DFT results

At the sX-LDA level, iridium on the tantalum site (IrTa) in double perovskite Sr₂AlTaO₆ [Fm3̄m] (1 in 4) shows a calculated largest energy gap near the Fermi level of 2.143 eV, a calculated energy gap between occupied and unoccupied states of 1.364 eV, a total spin magnetic moment of the cell of 2 Bohr magnetons and a maximum atom-resolved spin moment of 1.309 Bohr magnetons.
According to r²SCAN+D3(BJ), cesium on the rubidium site (CsRb) in RbI₃ [Pnma] (1 in 8) has a calculated largest energy gap near the Fermi level of 2.024 eV and a calculated energy gap between occupied and unoccupied states of 2.024 eV.
At the PBEsol level, phosphorus on the oxygen site (PO) in KTaO₃ [Pm3̄m] (1 in 24) (remark: doubtful) shows a calculated largest energy gap near the Fermi level of 0.631 eV. As measured, undoped KTaO3 (perovskite, Pm-3m) has a band gap of 3.6 eV.
According to PBEsol, a neutral As-on-P antisite in Rb2AsP2 [Fmmm] (50-atom cell) has a calculated largest energy gap near the Fermi level of 0.512 eV and a calculated energy gap between occupied and unoccupied states of 0.512 eV.
At the HSE06 level, selenium on the sulfur site (SeS) (site 3 of 4) in LiMoS₂ [P1̄] (1 in 24) (remark: doubtful: the cell isn't fully relaxed) shows a calculated largest energy gap near the Fermi level of 1.580 eV and a calculated energy gap between occupied and unoccupied states of 1.580 eV.
According to PBEsol, RbNaTeBr₆ [P312] has a calculated largest energy gap near the Fermi level of 2.688 eV and a calculated energy gap between occupied and unoccupied states of 2.688 eV.
According to HSE06, arsenic on the tellurium site (AsTe) (5-fold site) in Na₂PtTe₂ [Cmc2₁] (1 in 12) (remark: doubtful) has a calculated largest energy gap near the Fermi level of 0.608 eV.
According to HSE06, iron on the vanadium site (Fe(V)) in tavorite-type VPO₄F (1 in 4) (remark: doubtful) has a calculated largest energy gap near the Fermi level of 1.344 eV.
At the SCAN+rVV10 level, Cu substituting for Bi in SrBi2O6 [P-31m] (1 in 6) shows a calculated largest energy gap near the Fermi level of 1.004 eV and a calculated energy gap between occupied and unoccupied states of 1.004 eV. When undoped SrBi2O6 (P-31m) is measured, the optical gap is 1.93 eV (diffuse reflectance).
At the HSE06 level, naquite (FeSi) shows a calculated largest energy gap near the Fermi level of 1.485 eV and a calculated energy gap between occupied and unoccupied states of 1.485 eV. In the lab, it shows a band gap of 0.06 eV (electrical transport).
At the r²SCAN0+SOC level, Ba₂Si [Pnma] shows a calculated largest energy gap near the Fermi level of 1.048 eV and a calculated energy gap between occupied and unoccupied states of 1.048 eV.
At the r2SCAN level, MgPb₅S₂Se₄ [P1̄] shows a calculated largest energy gap near the Fermi level of 0.875 eV and a calculated energy gap between occupied and unoccupied states of 0.875 eV.
According to HSE06, Cd substituting for In (site 6 of 6) in In6P2AsSb3 [Pmm2] (1 in 12) has a calculated largest energy gap near the Fermi level of 0.202 eV and a calculated energy gap between occupied and unoccupied states of 0.000 eV.
At the HSEsol level, copper on the lithium site (CuLi) in rhombohedral LiNbO₃ [R3c] (7.14% Cu) shows a calculated largest energy gap near the Fermi level of 2.993 eV and a calculated energy gap between occupied and unoccupied states of 2.993 eV. Experimentally, undoped LiNbO3 (R3c) has an optical gap of 3.9 eV (single crystal).
According to HSE06, the neutral copper interstitial (Cuᵢ) in Si₄CGe₃ [C2] (64-atom cell) has a calculated largest energy gap near the Fermi level of 0.807 eV and a calculated energy gap between occupied and unoccupied states of 0.000 eV.
According to N12-SX, MgGeP2 [I-42d] has a calculated largest energy gap near the Fermi level of 2.301 eV and a calculated energy gap between occupied and unoccupied states of 2.301 eV. Measurements on MgGeP2 (sphalerite, F-43m) find a band gap of 2.0 eV.
At the rVV10 level, tin on the bismuth site (SnBi) (next to 6 Te) in GeBi₄STe₆ [P3̄m1] (1 in 12) shows a calculated largest energy gap near the Fermi level of 0.325 eV and a calculated energy gap between occupied and unoccupied states of 0.000 eV.
At the HSE06 level, sulfur on the oxygen site (S(O)) (next to 1 Ta) in Ta₂VO₆ [C2/m] (1 in 24) shows a calculated largest energy gap near the Fermi level of 2.115 eV, a calculated energy gap between occupied and unoccupied states of 2.115 eV, a total spin magnetic moment of the cell of 12 Bohr magnetons and a maximum atom-resolved spin moment of 2.459 Bohr magnetons.
At the GW (G₀W₀@r²SCAN) level, AgTl₂CrCl₆ [C2/m] shows a calculated largest energy gap near the Fermi level of 3.255 eV and a calculated energy gap between occupied and unoccupied states of 3.255 eV.
At the PBEsol+U+D3(BJ)-ATM level, Nb substituting for U in UH2O4 [Cmce] (1 in 8) shows a calculated largest energy gap near the Fermi level of 2.899 eV and a calculated energy gap between occupied and unoccupied states of 0.000 eV.
At the HISS level, hexagonal GeSb₄Te₇ [P3̄m1] shows a calculated largest energy gap near the Fermi level of 0.646 eV and a calculated energy gap between occupied and unoccupied states of 0.646 eV. As measured, GeSb4Te7 (amorphous) has an optical gap of 0.5 eV (film, optical transmission).
At the HSE06 level, Sr₆ZrO₈ [Fm3̄m] shows a calculated largest energy gap near the Fermi level of 5.277 eV and a calculated energy gap between occupied and unoccupied states of 5.277 eV.
According to r2SCAN, Cu₃Ga₃Se₂Te₄ [C2] has a calculated largest energy gap near the Fermi level of 0.607 eV and a calculated energy gap between occupied and unoccupied states of 0.607 eV.
At the HSE06 level, a neutral K vacancy (next to 4 Au and 2 I) in K5AuI4 [I4/mmm] (30-atom cell) (remark: doubtful) shows a calculated largest energy gap near the Fermi level of 2.913 eV, a total spin magnetic moment of the cell of 0.000 Bohr magnetons and a maximum atom-resolved spin moment of 0.000 Bohr magnetons.
At the LDA level, gallium on the silicon site (GaSi) (site 4 of 5) in GeSi₇ [Pmma] (1 in 28) shows a calculated largest energy gap near the Fermi level of 0.249 eV and a calculated energy gap between occupied and unoccupied states of 0.000 eV.
According to HSE06, a neutral vacant phosphorus site (VP) (site 1 of 3) in In₇GaP₃As₅ [P1] (32-atom cell) has a calculated largest energy gap near the Fermi level of 0.492 eV and a calculated energy gap between occupied and unoccupied states of 0.000 eV.
At the HSE06 level, Rb substituting for Fr (next to 3 Cl and 3 H) in Fr3HCl2 [P-3m1] (1 in 12) shows a calculated largest energy gap near the Fermi level of 3.658 eV and a calculated energy gap between occupied and unoccupied states of 3.658 eV.
At the LDA level, Sb substituting for Te (next to 3 Be and 1 Zn) in BeZnTe2 [Pmn21] (1 in 16) shows a calculated largest energy gap near the Fermi level of 1.892 eV and a calculated energy gap between occupied and unoccupied states of 0.000 eV.
At the HSE06 level, beta-OsP4 [P-1] shows a calculated largest energy gap near the Fermi level of 2.068 eV and a calculated energy gap between occupied and unoccupied states of 2.068 eV. Experiment gives it a band gap of 0.6 eV (h, triclinic, powder, 450 to 500 K, thermal gap, twice the resistivity activation energy, resistivity vs temperature).
According to HSE06, a neutral vacant selenium site (VSe) in CsMgAgSe₂ [C2/m] (30-atom cell) has a calculated largest energy gap near the Fermi level of 2.255 eV and a calculated energy gap between occupied and unoccupied states of 2.255 eV.
At the HSE06 level, gallium on the zinc site (GaZn) in CdZn₂O₃ [I4̄m2] (1 in 10) shows a calculated largest energy gap near the Fermi level of 1.462 eV and a calculated energy gap between occupied and unoccupied states of 0.000 eV.
According to SCAN+rVV10, LiInPb₂O₆ [R3] has a calculated largest energy gap near the Fermi level of 0.847 eV and a calculated energy gap between occupied and unoccupied states of 0.847 eV.